First-principles data

[HSE06 hybrid DFT] orthorhombic NbON (Pca21, orthorhombic): computed E_g = 2.32 eV [measured: NbON (P21/c): optical gap = 2.1 eV (at an unstated temperature, on a film)]
[HSE06 hybrid DFT] triclinic Bi3InTa4O16 (P1, triclinic): computed E_g = 4.17 eV
[HSE06 hybrid DFT] wurtzite MnS: computed E_g = 3.94 eV
[HSE06 hybrid DFT] hexagonal Hf4TiSnC4 (P63mc, hexagonal): computed E_g = 0.00 eV
[HSE06+D3] tetragonal CdInGaSnP4 (I-4, tetragonal): computed E_g = 1.62 eV
[HSE06 hybrid DFT] K2Ag2ThSe4 (C2/m): computed E_g = 1.87 eV
[r²SCAN+rVV10] cubic GeSe (P213, cubic): computed E_g = 0.84 eV [measured: GeSe (Pnma): band gap = 1.0 eV (single crystal, optical absorption)]
[r2SCAN meta-GGA] rhombohedral Sr2Ir3Sb (R-3m, rhombohedral): computed E_g = 0.00 eV
[r2SCAN meta-GGA] tetragonal Hf2Co2SnBi (P-4m2, tetragonal): computed E_g = 0.00 eV
[r2SCAN meta-GGA] half-Heusler ScNiSb: computed E_g = 0.36 eV [measured: band gap = 0.38 eV (Arrhenius fit of resistivity)]
[HSE06 hybrid DFT] Th2S3 (Pnma): computed E_g = 0.00 eV
[HSE06 hybrid DFT] trigonal MgPtTeO6 (P321, trigonal): computed E_g = 2.65 eV